{"compound": "HfNbSn", "space_group": "I4/mmm", "method": "PET-MAD-S 1.6 (machine-learned potential)", "remark": "without LO-TO splitting", "highest optical phonon frequency at Γ [cm-1]": 223}
{"compound": "TlInS2-II", "space_group": "R-3m", "method": "HSE06", "theoretical bandgap energy [eV]": 1.10, "lab value": "TlInS2 (layered, C2/c): band gap = 2.28 eV (fundamental absorption edge)"}
{"compound": "InGaB2N4", "space_group": "I-42m", "system": "+1.6% biaxial strain in the (110) plane, other dimensions held", "method": "r²SCAN", "theoretical smallest direct gap [eV]": 2.062}
{"compound": "Sn2GeSe3", "space_group": "P3m1", "system": "+1.6% biaxial strain in the (11-20) plane", "method": "MACE-MPA-0 (machine-learned potential)", "remark": "doubtful", "strain energy [meV per atom]": 2.352, "⟨σ∥⟩ (tension positive) [GPa]": 0.691}